Calculated properties

* In2Ga2SnO8 in C2/m, neutral Sn-on-In antisite, 39-atom cell: hybrid DFT (HSE06) calculated largest gap near E$_{F}$ 2.901 eV, calculated electronic gap between occupied and empty levels 0.000 eV
* cubic Cs$_{2}$FeNiC$_{6}$N$_{6}$ in Fm$\bar{3}$m, No. 225: PBEsol+U maximum site-projected spin moment 1.817 μB
* Cu2Te in Cmcm, sheet, 1 layer: HSE06+D3(BJ) (remark: doubtful: it includes the strain energy of another functional's geometry) formation energy per atom 0.2 eV per atom
* CuInTe2 in I-42d, As substituting for In, 1 in 8: evGW@r2SCAN (remark: doubtful: the step to a band edge, which was taken from another method's bands, may not hold here) calculated largest gap near E$_{F}$ 0.573 eV, calculated electronic gap between occupied and empty levels 0.573 eV [measured: undoped CuInTe2 (I-42d): band gap = 0.96 eV]